PBE+SOC gives a sheet of NiSe an electronic density of states near the Fermi level (within about 0.2 eV) of 1.290 states/eV per atom.

PBEsol predicts that Ni3AgIn6 (space group P3m1) (biaxially strained by -2.4% in the (11-20) plane) has an electronic density of states near the Fermi level (within about 0.2 eV) of 0.264 states/eV per atom and an average in-plane stress (σ_xx + σ_yy)/2 (tensile > 0) of -4.779 GPa.

optB88-vdW predicts that ZrRuN2 (space group P3m1) (10 GPa) has an electronic density of states near the Fermi level (within about 0.2 eV) of 0.426 states/eV per atom.

PBEsol gives B32 LiCd an electronic density of states near the Fermi level (within about 0.2 eV) of 0.342 states/eV per atom and a mean Fermi velocity ⟨v_F⟩ of 10.09 10⁵ m/s.

PBE+D4+U gives BaEuSi4 (space group P-3m1) an electronic density of states near the Fermi level (within about 0.2 eV) of 0.316 states/eV per atom, a spin polarisation in the vicinity of the Fermi level of -0.88 % and a maximum spin magnetic moment on a single atom of 6.705 μ_B.

PBE predicts that SiSI2 (space group C2/m) (in the unit cell of SiSeI2) has an electronic density of states near the Fermi level (within about 0.2 eV) of 0.451 states/eV per atom.

PBEsol predicts that LaFeO3 (lanthanum orthoferrite) (space group R-3c) (4 GPa) has an electronic density of states near the Fermi level (within about 0.2 eV) of 0.540 states/eV per atom, a spin polarisation in the vicinity of the Fermi level of -65.03 % and a maximum spin magnetic moment on a single atom of 2.442 μ_B. In experiments on LaFeO3 (orthorhombic perovskite, Pnma) at ambient pressure, the ordered moment is 4.6 μB (for Fe).

PBE predicts that Sn (elemental tin) (space group Imma) (biaxially strained by -4.5% in the (001) plane) has an electronic density of states near the Fermi level (within about 0.2 eV) of 0.448 states/eV per atom, a mean Fermi velocity ⟨v_F⟩ of 12.52 10⁵ m/s and an average in-plane stress (σ_xx + σ_yy)/2 (tensile > 0) of -5.109 GPa.

PBE gives AuIn (space group P4/mmm) an electronic density of states near the Fermi level (within about 0.2 eV) of 0.296 states/eV per atom and a mean Fermi velocity ⟨v_F⟩ of 12.10 10⁵ m/s.

LDA predicts that PdPtSbAs (space group P3m1) has an electronic density of states near the Fermi level (within about 0.2 eV) of 0.532 states/eV per atom and a mean Fermi velocity ⟨v_F⟩ of 6.259 10⁵ m/s.

revTPSS gives Ti3Fe3Sn2 (space group P-6m2) (in the unit cell of Mn3Fe3Sn2) an electronic density of states near the Fermi level (within about 0.2 eV) of 1.055 states/eV per atom, a spin polarisation in the vicinity of the Fermi level of -3.64 % and a maximum spin magnetic moment on a single atom of 1.593 μ_B.

PBEsol gives ordered Ta0.5Nb0.5C (space group P4/mmm) (under biaxial strain of +2% in the (110) plane, other dimensions fixed) an electronic density of states near the Fermi level (within about 0.2 eV) of 0.349 states/eV per atom, a mean Fermi velocity ⟨v_F⟩ of 8.372 10⁵ m/s, a strain-induced change in total energy of 21.97 meV/atom and an average in-plane stress (σ_xx + σ_yy)/2 (tensile > 0) of 15.23 GPa.

WC gives PdTe2 (space group P-3m1) an electronic density of states near the Fermi level (within about 0.2 eV) of 0.480 states/eV per atom.

PBE predicts that PtCu4Al2 (space group R3m) (under uniaxial strain of +0.8% in the [0001] direction) has an electronic density of states near the Fermi level (within about 0.2 eV) of 0.335 states/eV per atom, a strain-induced change in total energy of 0.552 meV/atom and a σ_uniaxial (tensile > 0) of 1.414 GPa.

PBEsol predicts that MnFe (space group P4/nmm) (biaxially strained by +1.5% in the (001) plane) has an electronic density of states near the Fermi level (within about 0.2 eV) of 1.379 states/eV per atom, a mean Fermi velocity ⟨v_F⟩ of 1.827 10⁵ m/s, a spin polarisation in the vicinity of the Fermi level of 51.06 %, a maximum spin magnetic moment on a single atom of 2.199 μ_B, a strain-induced change in total energy of 3.917 meV/atom and an average in-plane stress (σ_xx + σ_yy)/2 (tensile > 0) of 3.883 GPa.

PBEsol gives ordered Sn1.5Si1.5Pb2 (space group Cm) an electronic density of states near the Fermi level (within about 0.2 eV) of 0.151 states/eV per atom.

LDA predicts that B2 AgGd (space group Pm-3m) (remark: doubtful) has an electronic density of states near the Fermi level (within about 0.2 eV) of 1.125 states/eV per atom and a spin polarisation in the vicinity of the Fermi level of -26.14 %.

LDA predicts that Sn2CGe (space group P3m1) has an electronic density of states near the Fermi level (within about 0.2 eV) of 0.161 states/eV per atom, a mean Fermi velocity ⟨v_F⟩ of 4.077 10⁵ m/s, a Hill shear modulus of 42.11 GPa, a Hill-averaged Young's modulus of 107.6 GPa, a stiffness matrix element C11 of 129.2 GPa and a stiffness matrix element C12 of 55.26 GPa.

r²SCAN+SOC gives InAlPSb (space group P3m1) an electronic density of states near the Fermi level (within about 0.2 eV) of 0.028 states/eV per atom.

LDA gives NbTi3Si2Ge2 (space group Pmmm) (+2% uniaxial strain along [001], other dimensions held) an electronic density of states near the Fermi level (within about 0.2 eV) of 0.635 states/eV per atom, a strain-induced change in total energy of 4.575 meV/atom and a σ_uniaxial (tensile > 0) of 4.801 GPa.

LAK predicts that Sr2RuHfO6 (space group P4/mmm) (8 GPa) (remark: doubtful) has an electronic density of states near the Fermi level (within about 0.2 eV) of 0.184 states/eV per atom, a spin polarisation in the vicinity of the Fermi level of -90.35 % and a maximum spin magnetic moment on a single atom of 1.470 μ_B.

PBE predicts that Hf3Ta2 (space group P3m1) has an electronic density of states near the Fermi level (within about 0.2 eV) of 1.339 states/eV per atom.

r2SCAN predicts that ZrCl3 (zirconium(III) chloride) (space group P63/mcm) (remark: doubtful: the k-points may have missed a band edge, or a crossing of bands) has an electronic density of states near the Fermi level (within about 0.2 eV) of 0.063 states/eV per atom.

r2SCAN predicts that Ta2Nb2MoC5 (space group R-3m) (+2% biaxial strain in the (0001) plane) has an electronic density of states near the Fermi level (within about 0.2 eV) of 0.415 states/eV per atom.